Task: estimate the r²SCANh result for β-Zn2BaAs2.
Answer: computed E_gap 0.48 eV
Measurements on Zn2BaAs2 (I4/mmm) find a band gap of 0.23 eV (tetragonal ThCr2Si2-type (beta), ceramic, four-probe dc conductivity).

Task: estimate the HSE result for rhombohedral MgCaS2 [R-3m, No. 166].
Answer: computed E_gap 3.80 eV

Q: What does r²SCANh give for half-Heusler SnRhNb?
A: The computed E_gap is 1.36 eV.

Task: estimate the r²SCAN+rVV10 result for tetragonal TaAu2AgSe4 [P-42m, No. 111].
Answer: computed E_gap 0.89 eV

Q: What does HSE give for Sn6SiO8 [P63mc]?
A: The computed E_gap is 2.58 eV.

Task: estimate the HSE result for monoclinic GdKI4 [P2/m, No. 10].
Answer: computed E_gap 3.56 eV

Q: What does HSE give for triclinic Sn23Sr7Sb2O32 [P1, No. 1]?
A: The computed E_gap is 1.42 eV.

Q: What does r²SCAN+rVV10 give for InGaN2 [Pmc21]?
A: The computed E_gap is 0.84 eV.
Measurements on In0.5Ga0.5N (alloy, wurtzite, P63mc) find a band gap of 1.75 eV (film, 295 K, optical absorption).

Q: What does r²SCAN give for tetragonal Ni2WTa3N [I41/amd, No. 141]?
A: The computed E_gap is 0.00 eV.

Q: What does HSE give for orthorhombic LuCeLaPN5 [Fmmm, No. 69]?
A: The computed E_gap is 1.82 eV.

Task: estimate the HSE result for KPb5ScO12 [Cm].
Answer: computed E_gap 1.95 eV

Q: What does evGW0 give for cubic CdCs6Cl8 [Fm-3m, No. 225]?
A: The computed E_gap is 7.29 eV.

Q: What does HSE give for trigonal Y4P6Se18 [P321, No. 150]?
A: The computed E_gap is 2.31 eV.

Task: estimate the r²SCAN+rVV10 result for orthorhombic Sr5Ge2Te2 [Cmce, No. 64].
Answer: computed E_gap 1.06 eV

Q: What does DD-RSH-CAM with spin-orbit coupling give for tetragonal Th2Ba2LiONF8 [I-4m2, No. 119]?
A: The computed E_gap is 6.46 eV.

Q: What does r²SCAN+U give for Bi4Fe8O19 [P2/m]?
A: The computed E_gap is 0.44 eV.

Task: estimate the r²SCAN result for orthorhombic GaPd7Fe4 [Pmmm, No. 47].
Answer: computed E_gap 0.00 eV

Task: estimate the HSE result for BiZr7W16O64 [R3].
Answer: computed E_gap 2.00 eV

Q: What does r²SCAN give for monoclinic Ni2ErB2 [C2/c, No. 15] (remark: 4f levels left out)?
A: The computed E_gap is 0.00 eV.

Task: estimate the HSE result for TlY2BiO7 [P-1].
Answer: computed E_gap 2.57 eV

Task: estimate the HSE result for perovskite GaDyO3 (remark: 4f levels left out).
Answer: computed E_gap 5.74 eV

Task: estimate the r²SCAN+rVV10 result for orthorhombic Bi5O7I.
Answer: computed E_gap 3.15 eV
In the lab, it shows a band gap of 2.59 eV (orthorhombic, powder, UV-Vis diffuse reflectance).

Task: estimate the r²SCAN result for trigonal InZrScB3 [P-3m1, No. 164].
Answer: computed E_gap 0.00 eV

Q: What does r²SCAN+U give for Sr2ZnO3 [Immm]?
A: The computed E_gap is 1.45 eV.

Q: What does HSE give for rhombohedral LaLi4Na2Sb2As [R3m, No. 160]?
A: The computed E_gap is 0.82 eV.

Q: What does r²SCAN+rVV10 give for Pt3In4Sn [R-3m]?
A: The computed E_gap is 0.00 eV.

Q: What does HSE give for orthorhombic W3TeSe5 [Cmc21, No. 36]?
A: The computed E_gap is 1.36 eV.

Q: What does HSE give for monoclinic SnCdCu2Se3S [Cm, No. 8]?
A: The computed E_gap is 0.74 eV.

Task: estimate the HSE result for Pr2GaIrO6 [P21/c] (remark: 4f levels left out).
Answer: computed E_gap 3.17 eV

Task: estimate the HSE result for orthorhombic Mo4HgS8 [Cmc21, No. 36].
Answer: computed E_gap 1.10 eV

Q: What does HSE give for monoclinic SbAsTe3 [C2/m, No. 12]?
A: The computed E_gap is 0.49 eV.

Task: estimate the r²SCAN result for Ti2BiO [I4/mmm].
Answer: computed E_gap 0.00 eV